r2SCAN, from the optical spectrum predicts that Mg5ZnGa2 [I4/mcm] has a free-carrier plasma frequency ω_p of 5.69 eV. DFT-r2SCAN gives the (01-15) facet of Sr2Mg2Cu3Zn12 [R-3m, no. 166] a surface energy of 0.97 J/m^2. r2SCAN+U predicts that ScAl2MoO6 [P-3m1] has a V/N of 10.5 Å³/atom. DFT-r2SCAN predicts that the (01-11) facet of Li3YAs2 [P-3m1, no. 164] has a surface energy of 0.68 J/m^2. DFT-HSE06 gives LiLu2O2(BO3) [Pbam, no. 55] a calculated band gap E_g of 5.54 eV. DFT-r2SCAN gives K4PtHf4O12 [P-3m1, no. 164] a formation energy of -2.77 eV per atom. Boltzmann equation in r2SCAN gives Cs6TlGaSb4 [Cm, no. 8] a mean ratio of phonon line width to phonon frequency at 300 K (DFT-BTE, r2SCAN) of 8.20 %. DFT-r2SCAN gives chalcopyrite CuAlTe2 a formation energy of -0.42 eV per atom. r2SCAN+rVV10, harmonic predicts that CdTe2 [Pa-3] (element: Te) has a min. optical phonon freq. at Γ (DFT-r2SCAN, neg. if imag.) of 30 cm^-1, a largest vibrational wavenumber at the Brillouin-zone centre (r2SCAN, LO shift omitted) of 185 cm^-1, a softest cell-doubling zone-boundary phonon in r2SCAN (imaginary frequencies given as negative) of 29 cm^-1, a phonon ω_min (r2SCAN, negative if imaginary, else 0) of 0 cm^-1, a highest phonon frequency calculated with r2SCAN of 185 cm^-1 and a phonon DOS centroid (r2SCAN) of 92 cm^-1. DFT-r2SCAN predicts that Na4ScAs [P4/nmm, no. 129] has a V/N of 32.6 Å³/atom. DFT-r2SCAN predicts that AgCl [P63/mmc, no. 194] has a calculated direct band gap of 1.83 eV. Experimentally, AgCl (Fm-3m) has a smallest direct gap of 5.15 eV (single crystal, direct transition at zone centre). DFT-r2SCAN gives the (211) facet of LaAlO3 [Imma, no. 74] a surface energy of 1.64 J/m^2. DFT-r2SCAN predicts that ordered Sr0.25Ca0.75O [Pm-3m, no. 221] has a formation energy of -3.11 eV per atom. a Pourbaix diagram (r2SCAN, with tabulated energies of ions and oxides) predicts that MgTi2O4 [R3m] (pH: 7) has an aqueous decomposition free energy ΔG_pbx at 1.23 V and pH 7 of 0.64 eV per atom, a fraction of atoms, not counting oxygen and hydrogen, that pass into solution or the gas phase at pH 7 and a potential of 1.23 V of 33 % and a volume ratio of oxygen-containing solid products to the parent phase at pH 7 and 1.23 V of 0.8. r2SCAN, from the optical spectrum gives Y2Ge3 [Fmmm, no. 69] a free-carrier plasma frequency ω_p of 3.10 eV. DFT-r2SCAN predicts that phenacite (Be2SiO4) has an orientationally averaged coefficient of linear thermal expansion α_L at 300 K from fully quasiharmonic r²SCAN calculations of 3.1 ×10⁻⁶ K⁻¹ and a proportion of the positive part of the thermal expansion coefficient α at 300 K cancelled by phonons with Grüneisen parameter γ < 0, from the r2SCAN functional of 4 %. In experiments on it, the linear thermal expansion coefficient is 6.4 10⁻⁶/K (phenacite). DFT-r2SCAN gives K4ZnO3 [Cc, no. 9] (remark: without LO-TO splitting) a top zone-centre optical mode of 540 cm^-1. r2SCAN+U predicts that CdMn3Sb4O14 [P3121, no. 152] has a formation energy of -1.75 eV per atom. r2SCAN+U predicts that Fe3O4 [P41, no. 76] has a volumetric mass density of 5.11 g/cm³ and an E_compound − E_competing phases of -33 meV atom⁻¹. In experiments on Fe3O4 (magnetite, Fd-3m), the density is 5.17 g/cm³. DFT-r2SCAN gives Be8Al2SiO11(BO3)F [R3m, no. 160] a V/N of 8.2 Å³/atom. DFT-r2SCAN predicts that V3ZnB8 [P6/mmm] has a V/N of 8.2 Å³/atom. Boltzmann equation in r2SCAN predicts that BaMn2As2 [I4/mmm, no. 139] (remark: without scattering by spins) has a lattice thermal conductivity anisotropy ratio κ_max/κ_min at 300 K (BTE, r2SCAN) of 1.86, a lattice contribution to the thermal conductivity along the least conducting axis at 300 K, calculated by solving the BTE with the r²SCAN functional of 2.59 W/(m·K) and a Tr(κ_L)/3 at 300 K from DFT (r2SCAN) and the Boltzmann transport equation of 4.07 W/(m·K). DFT-r2SCAN gives the (011) facet of Si16BC14N [Pmm2, no. 25] (remark: may be polar) a surface energy of 3.65 J/m^2. DFT-r2SCAN predicts that the (320) facet of MgRuN2 [Pna21, no. 33] has a surface energy of 1.05 J/m^2. r2SCAN+rVV10 gives the (100) surface of CuI [C2/m] an E_vac − E_VBM of 5.13 eV. Experiment gives CuI (F-43m) an ionisation energy of 5.2 eV. DFT-r2SCAN predicts that Ag2CuTaTe4 [P-42m] has a formation energy of -0.30 eV per atom. DFT-r2SCAN gives the (100) facet of monoclinic WO3 [P21/c, no. 14] a surface energy of 0.94 J/m^2. PBE0 gives Lu2O3 [C2/m] a static dielectric constant ε_0 of 14.8. When Lu2O3 (Ia-3) is measured, the static permittivity is 12.5 (polycrystal, 298 K). r2SCAN+rVV10 predicts that LiLaSnBi [P4/nmm, no. 129] has a volumetric mass density of 7.12 g/cm³, a cohesive energy per atom of 3.75 eV per atom and a Fermi-level density of states of 0.501 per eV per atom. r2SCAN+U predicts that CaCuO2 [Cmcm, no. 63] has a formation energy of -2.05 eV per atom. DFT-r2SCAN gives Bi3Al5O12 [Ia-3d] a G of 88 GPa and a Young's modulus of 225 GPa. DFT-r2SCAN gives CaRe4Si2 [Cmmm, no. 65] a formation energy of -0.30 eV per atom.